Calculated properties

| Formula | Space group | System | Functional | Remark | Result | lab value |
|---|---|---|---|---|---|---|
| HgZn$_{2}$Sn$_{3}$P$_{6}$ | P-4m2 | +3% biaxial strain in the (001) plane | DFT-PBE | - | elastic strain energy 11.77 meV atom⁻¹; average in-plane normal stress (+ tensile, − compressive) 2.543 GPa | - |
| VFe$_{3}$N | P4/mmm | - | DFT (LDA) | doubtful | formation energy per atom -0.4 eV atom⁻¹ | - |
| Ba$_{2}$SnTiO$_{6}$ | Amm2 | +0.5% uniaxial strain along [001] | DFT-r2SCAN | - | elastic strain energy 0.217 meV atom⁻¹; stress along the uniaxial loading direction (positive for tension) 1.010 GPa | - |
| SnSiO$_{4}$ | P2$_{1}$ | +3% uniaxial strain along [010] | DFT-PBE | - | a-axis length 5.284 Å; lattice parameter b 5.002 Å; length of lattice vector c 7.719 Å; D$_{calc}$ 3.432 g cm⁻³; mean nearest-neighbour distance 1.744 Å; shortest O–neighbor distance in the first coordination shell 1.630 Å | - |
| ScV | R-3m | - | DFT-PBE | doubtful | DOS at E$_{F}$ 1.510 states/eV per atom; mean magnitude of the group velocity on the Fermi surface 3.041 10⁵ m/s | - |
| Fe$_{2}$CuNi$_{5}$ | Pmmm | - | SevenNet-0 (machine-learned potential) | - | frequency of the lowest Γ-point optical mode (negative values denote imaginary frequencies) 117.9 1/cm | - |
| rutile NiF2 | P42/mnm | +1.6% uniaxial strain along [110] | DFT-PBEsol | - | maximum local spin moment 1.615 μB; elastic strain energy 1.293 meV atom⁻¹; stress along the uniaxial loading direction (positive for tension) 2.826 GPa | unstrained NiF2 (rutile, P42/mnm): ordered moment 2 μB (for Ni) |
| In$_{2}$Sb$_{2}$SeTe$_{5}$ | Cm | - | PET-MAD-S 1.6 (machine-learned potential) | doubtful: it includes the strain energy of another functional's geometry | formation energy per atom -0.2 eV atom⁻¹ | - |
| Y$_{2}$InN$_{3}$ | P-3m1 | - | DFT-PBE | - | D$_{calc}$ 6.534 g cm⁻³; mean nearest-neighbour distance 2.416 Å; a-axis length 3.440 Å; length of lattice vector c 16.60 Å; mean distance d$_{avg}$ of the 6 nearest atoms from the Y site 2.432 Å | - |
| Sb$_{2}$STe$_{2}$ | - | free-standing 2D crystal | PBE0@PBE | doubtful | EA 4.6 eV | - |
| Li2AgF3 | C2/m | - | DFT-PBEsol | doubtful: it includes the strain energy of another functional's geometry | formation energy per atom -2.2 eV atom⁻¹ | - |
| Ge2Sb2Te5 | Cm | - | DFT-r2SCAN | - | a-axis length 13.60 Å; lattice parameter b 6.083 Å; length of lattice vector c 9.590 Å; D$_{calc}$ 5.954 g cm⁻³; mean nearest-neighbour distance 2.817 Å; angle β between the conventional lattice vectors a and c 133.8 ° | Ge2Sb2Te5 (phase not stated): density 6.15 g/cm³ (approximate) |
| SrCaTi$_{2}$O$_{6}$ | I-42m | +0.5% uniaxial strain along [110] | DFT-r2SCAN | - | calculated electronic band gap 2.6 eV | - |
| PbZrO3 | P4mm | -2.25% biaxial strain in the (001) plane | HSE06@PBE | - | calculated direct band gap 3.948 eV | - |
| GaInO3 | C2/m | at 2 GPa | DFT-PBEsol | - | average volume per atom 11 Å^3/atom | GaInO3 (P63/mmc) at ambient pressure: volume 11.42 Å³/atom (diffraction) |
| MnFeSb | P4/nmm | - | DFT-PBE | - | N(E) within ~0.4 eV of E$_{F}$ 0.831 states/eV per atom; maximum local spin moment 3.312 μB | - |
| PbGe$_{3}$ | P3m1 | on the lattice of SnGe3 | PBEsol+SOC | - | N(E) within ~0.2 eV of E$_{F}$ 0.170 states/eV per atom; mean magnitude of the group velocity on the Fermi surface 4.428 10⁵ m/s | - |
| KNaAgI$_{3}$ | Pmm2 | - | DFT-PBEsol | - | m$_{e}$* 0.27 m0 | - |
| Cd$_{3}$Hg$_{3}$S$_{4}$Se$_{2}$ | Cm | +0.8% uniaxial strain along [100] | Stillinger-Weber (force field) | - | average volume per atom 26 Å^3/atom | - |
| CoNi3Si4 | Pm | at 8 GPa | PET-OMat-S (machine-learned potential) | - | average volume per atom 12 Å^3/atom | - |
| wurtzite zinc selenide | P6$_{3}$mc | -2.4% biaxial strain in the (10-10) plane | PBEsol+D3 | - | average volume per atom 22 Å^3/atom | unstrained ZnSe (P63mc): volume 22.39 Å³/atom (diffraction) |
| PdAu$_{7}$ | Cmmm | - | EAM (force field) | without LO-TO splitting | highest Γ-point phonon frequency 143 1/cm | - |
| La$_{2}$Sc$_{4}$InGaN$_{8}$ | Cmmm | - | SevenNet-0 (machine-learned potential) | - | average volume per atom 13 Å^3/atom | - |
| LaRu$_{3}$Si$_{2}$ | P6/mmm | - | vdW-DF | - | average volume per atom 18 Å^3/atom | LaRu3Si2 (P63/m): volume 16.55 Å³/atom (diffraction) |
| gadolinium oxyselenide | I4/mmm | on the lattice of Gd2O2Te | WC | - | maximum local spin moment 6.884 μB | - |
| B2 NiMn | - | at 4 GPa | DFT-r2SCAN | - | net spin moment 2.4 μ_B/atom | - |
| SnGeSi$_{4}$N$_{8}$ | R3m | - | DFT-PBE | - | m$_{e}$* 0.30 m0 | - |
| In$_{2}$SbBr | - | free-standing 2D crystal, on the lattice of In2SbCl | vdW-DF-C09 | doubtful | valence band maximum below the vacuum level 4.1 eV | - |
| CrSi2 | I4/mmm | - | DFT-r2SCAN | - | average volume per atom 12 Å^3/atom | CrSi2 (P6422): volume 12.02 Å³/atom (diffraction) |
| SnSi$_{4}$ | C2 | on the lattice of GeSi4 | HSE06@PBE | - | calculated direct band gap 1.563 eV | - |
| SiGe | R3m | +1% biaxial strain in the (11-20) plane, other dimensions held | GFN1-xTB (tight binding) | doubtful: the gap is so narrow that the bands may be inverted | m$_{e}$* 0.31 m0 | - |
| HfGeZrTiO8 | I-4 | - | DFT-r2SCAN | - | a-axis length 4.910 Å; length of lattice vector c 10.47 Å; D$_{calc}$ 6.816 g cm⁻³; mean nearest-neighbour distance 1.867 Å; shortest Ti–neighbor distance in the first coordination shell 1.856 Å; maximum distance from Ti to its first-shell neighbors 1.856 Å | - |